[PBEsol] Cs₆TeSO₈F₂ (F4̄3m, no. 216), under biaxial strain of -1.5% in the (111) plane: calculated minimum direct energy gap = 2.366 eV
[HSE06] Ba₂InSbP (P2₁/m, no. 11), under an applied pressure of 2 GPa: calculated E_gap = 0.0 eV
[PET-OMat-S (machine-learned potential)] TbCo4Au (F-43m): softest optical mode frequency at q = 0 (negative if unstable) = 85.69 cm-1
[HSE06] Cs₂NaFeClF₅ (I4mm, no. 107): V/N = 20 Å3/atom
[PBEsol] Li2SrGeS3Se (Cm): effective mass of electrons = 0.41 mₑ
[PBEsol] ordered Hf₀.₅Ti₀.₅Zr₂Si₂ (P4/m, no. 83): compression modulus = 146 GPa
[HSE06] rutile-type PdF2 (P42/mnm), started as Pnnm (remark: doubtful: it includes the strain energy of another functional's geometry): ΔH_f = -1.1 eV/atom; vs observed: formation enthalpy -495 kJ/mol, or -1.71 eV per atom (at 298 K, by solution calorimetry)
[PBEsol] ordered Ta₀.₅Nb₀.₅Rh₃ (P4/mmm, no. 123), under biaxial strain of -4.5% in the (001) plane: density of states within about 0.2 eV of the Fermi energy = 0.590 states/eV per atom, total energy per atom referenced to zero strain = 101.1 meV atom⁻¹, mean in-plane stress σ_∥ (positive = tensile) = -26.74 GPa
[r²SCAN] Ag₃LaGa₂O₆ (C2/m, no. 12), ε_[100] = +2%, uniaxial: effective mass of electrons = 0.40 mₑ
[LDA] NbAs2 (C2/m): V/N = 17 Å3/atom; vs observed: volume 18.01 Å³/atom (295 K, diffraction)
[WC] Cd₂Hg₄S₃Se₃ (Cm, no. 8), (100) biaxial strain, ε_∥ = -2.4%, ε_⊥ = 0: total energy per atom referenced to zero strain = 12.53 meV atom⁻¹, mean in-plane stress σ_∥ (positive = tensile) = -3.237 GPa
[HSE06] OsTlBr₆ (R3̄m, no. 166), ε_[112̄0] = -1.5%, uniaxial: net spin moment = 0.0 μB per atom
[PBEsol] Rb₂ZnS₂ (Ibam, no. 72): ΔH_f = -1.1 eV/atom
[HSE06] Zr₅Zn₂Al (I4/mmm, no. 139) (remark: without LO-TO splitting): ω_max(Γ) = 251 cm-1
[HSE06] MnFeCo20Pt2 (Amm2) (remark: doubtful: it includes the strain energy of another functional's geometry): ΔH_f = 0.0 eV/atom
[PBEsol] Cd₂LaRh (Cmcm, no. 63) (remark: doubtful): average nearest-neighbor distance = 2.725 Å, cell length c = 8.705 Å
[rev-vdW-DF2] Sc₂Zn₂O₅ (P3̄m1, no. 164): V/N = 12 Å3/atom
[HSE06] CaCdMn₈As₄ (P2/m, no. 10): density of states within about 0.4 eV of the Fermi energy = 0.248 states/eV per atom, spin polarization P close to the Fermi level = -26.96 %, maximum local spin moment = 4.184 μ_B
[MACE-MPA-0 (machine-learned potential)] IrAgCu₂ (P2/m, no. 10): softest optical mode frequency at q = 0 (negative if unstable) = 55.77 cm-1
[r2SCAN+D3(BJ)] C₄Br₄S₃ (P1̄, no. 2), under biaxial strain of -0.75% in the (010) plane (remark: doubtful): hole effective mass m_h* harmonically averaged over directions = 2.984 mₑ
[HSE06] wurtzite-derived ZnSiN₂: largest N–ligand distance in the first coordination shell = 1.749 Å
[SevenNet-l3i5 (machine-learned potential)] PtCd₇ (Fm3̄m, no. 225): compression modulus = 76 GPa
[PBEsol] In2HfBr2I4 (C2/m), -3% biaxial strain in the (100) plane (remark: doubtful): effective mass of electrons = 0.80 mₑ
[HSE06] LiTaS₃ (R3c, no. 161): calculated minimum direct energy gap = 1.727 eV
[SevenNet-0 (machine-learned potential)] Mo₂ZnC (R3̄m, no. 166): compression modulus = 178 GPa
[r²SCAN] Ti₅Al (Cmmm, no. 65), under biaxial strain of +0.8% in the (001) plane: largest Ti–ligand distance in the first coordination shell = 2.926 Å, strain along the (001) plane normal = -0.953 %
[PBEsol] Co₃Cu₇ (C2/m, no. 12): density ρ = 9.298 g/cm³, average nearest-neighbor distance = 2.451 Å, cell parameter a = 12.74 Å, b-axis length = 3.534 Å, cell length c = 5.018 Å, cell angle beta (conventional cell) = 100.7 °
[r²SCAN] SrCd₂YTe₄ (P2/m, no. 10): mean bond length between the Cd site and its 6 nearest neighbours = 3.157 Å
[MACE-MPA-0+D3(BJ) (machine-learned potential)] Sn2TeSe6 (P-31m): compression modulus = 31 GPa
[PBEsol] TaNb2Ru8Co (Cm), -0.5% biaxial strain in the (001) plane: V/N = 14 Å3/atom
[r²SCAN] Mg₂Zn₄Se₅Te (Cm, no. 8), under biaxial strain of -1% in the (100) plane: V/N = 25 Å3/atom
[PET-MAD-S 1.6 (machine-learned potential)] Cd₆STe₅ (P3m1, no. 156): softest optical mode frequency at q = 0 (negative if unstable) = 14.23 cm-1